First-principles data

MACE-MPA-0 (machine-learned potential) run on MgPbS3Se3Sn4 in P2/m finished: GH = 20.00 GPa, Young's modulus E in the Hill approximation = 51.98 GPa, maximum zone-centre vibrational frequency of the computational cell = 233.1 cm-1, Poisson's ratio νH in the Hill approximation = 0.299, longitudinal sound speed in the polycrystalline material = 3.561 km s⁻¹, aggregate shear-wave velocity VS = 1.906 km s⁻¹
HSE run on Al2Ge2Y in P-3m1 finished: density of electronic states g(E) within roughly 0.2 eV on either side of the Fermi level = 0.271 states/eV per atom
GGA-PBEsol run on AlCa2NbO6 in Fm-3m finished: average volume per atom = 11.2 Å^3/atom
r²SCAN run on AgBaZn2 in R-3m (remark: without LO-TO splitting) finished: maximum zone-center phonon frequency (no LO-TO splitting) = 166 cm-1
AM05 run on NbP2 in C2/m, -1% biaxial strain in the (001) plane finished: average volume per atom = 15.3 Å^3/atom
MS2 run on AlLaMgPd2 in I-4m2 finished: formation enthalpy = -0.70 eV atom⁻¹
HSE run on CaCu2Ge2 in I4/mmm finished: density of electronic states g(E) within roughly 0.2 eV on either side of the Fermi level = 0.253 states/eV per atom
GAM run on Br6HfIn2 in C2/m (remark: doubtful) finished: harmonic mean of the directional hole effective masses = 1.737 m₀
GGA-PBEsol run on Lu2SiS in R-3m finished: average volume per atom = 20.5 Å^3/atom
DFT-LDA run on SSiY2 in I4_1/amd finished: average volume per atom = 21.6 Å^3/atom
r²SCAN run on LiLuTe2 in P-3m1 finished: static relative permittivity = 18.1
sX-LDA run on rhombohedral Bi2Te3 in R-3m finished: theoretical Eg^dir = 0.646 eV; vs measured: smallest direct gap 0.18 eV
GGA-PBEsol run on CaCuSn in P4/nmm (remark: without LO-TO splitting) finished: maximum zone-center phonon frequency (no LO-TO splitting) = 198 cm-1
PET-MAD-S 1.6 (machine-learned potential) run on Ti2MoC2Si in P3m1 finished: B0 = 185 GPa
PET-MAD-S 1.6+D3(BJ) (machine-learned potential) run on 1T-HfSe2 in P-3m1, +1.6% uniaxial strain along [1-100] finished: average volume per atom = 25.3 Å^3/atom
SOGGA run on Cl3Pu in P6_3/m, +3% biaxial strain in the (0001) plane finished: average volume per atom = 24.1 Å^3/atom; vs measured: unstrained Cl3Pu (P63/m): volume 24.99 Å³/atom (diffraction)